DFT results

According to DFT (PBE), tetragonal ordered Al0.25In0.25Ga0.5Sb (P-4m2) (superlattice, 2/2 stacking) has a volume of 31.7 Å³ per atom.

Measurements on Li2AgSb (F-43m) find a volume of 17.83 Å³/atom (diffraction). At the r2SCAN meta-GGA level, cubic Li2AgSb (F-43m) shows a volume of 18.1 Å³ per atom.

According to DFT (PBEsol), orthorhombic Cs2AgAuO2 (Amm2) (superlattice, 2/2 stacking) has a volume of 29.3 Å³ per atom.

According to DFT (PBE), cubic NiNbMo2 (Fm-3m) has a volume of 15.2 Å³ per atom.